How well do first-principles methods describe BaMo2(PO4)3 (R-3c)?

Volume. Calculations give 14.3 Å³/atom with r2SCAN+U and 14.2 Å³/atom with r²SCAN. In the lab it is 13.52 Å³/atom (diffraction).